Calculated properties

With MACE-MPA-0 (machine-learned potential), we obtain for Rb2Ga2SiGe in P-6m2 (+1% (0001) biaxial strain) a volume of 30.4 Å³ per atom.
Calculations on BaPdZn2Sn in Imm2 (at 2 GPa) with PET-MAD-S 1.6 (machine-learned potential) yield a volume of 22.6 Å³ per atom.
Calculations on Mo3WN2 in Pmm2 with r2SCAN yield a volume of 12.0 Å³ per atom.
Calculations on MgHfPd2 in Fm-3m with r2SCAN yield a volume of 17.0 Å³ per atom.
Calculations on Ta3GaC in Cmcm with PBEsol yield a volume of 14.4 Å³ per atom.
With HSEsol, we obtain for Ta2AuSi in P4/mmm a volume of 15.8 Å³ per atom.
With AM05, we obtain for pyrite-type GeN2 in Pa-3 a volume of 8.7 Å³ per atom.
With HSE06, we obtain for Ga5Al3Sb8 in Amm2 a volume of 29.1 Å³ per atom.
Calculations on Rb3NbSeTe3 in R3m with PET-MAD-S 1.6 (machine-learned potential) yield a volume of 41.8 Å³ per atom.
Calculations on GaAlTe2Se in Cc with r2SCAN+D3(BJ)-ATM yield a volume of 29.8 Å³ per atom.
Calculations on Zn2TiSnO6 in R3 with HSE06 yield a volume of 10.7 Å³ per atom.
Calculations on VIr2Rh in P4/mmm with LDA yield a volume of 13.3 Å³ per atom.
With rVV10, we obtain for PbC2O4 in C2/c a volume of 13.5 Å³ per atom.
With PBEsol, we obtain for GaWO4F in P4/nmm a volume of 13.2 Å³ per atom.
When NiSi (Pnma) is measured, the volume is 12.09 Å³/atom (diffraction). With AM05, we obtain for NiSi in Pmmn a volume of 11.2 Å³ per atom.
Calculations on FeNO2F6 in Cmmm (at 6 GPa) with rVV10 yield a volume of 10.5 Å³ per atom.